DFT results

Pb2SnO4 in P42/mbc by r²SCAN => bulk modulus K 58 GPa [observed: Pb2SnO4 (orthorhombic ambient phase, Pbam): bulk modulus = 36 GPa (high-pressure powder X-ray diffraction)]
Ni11CuSn2Te4 in P4mm by PBEsol => bulk modulus K 120 GPa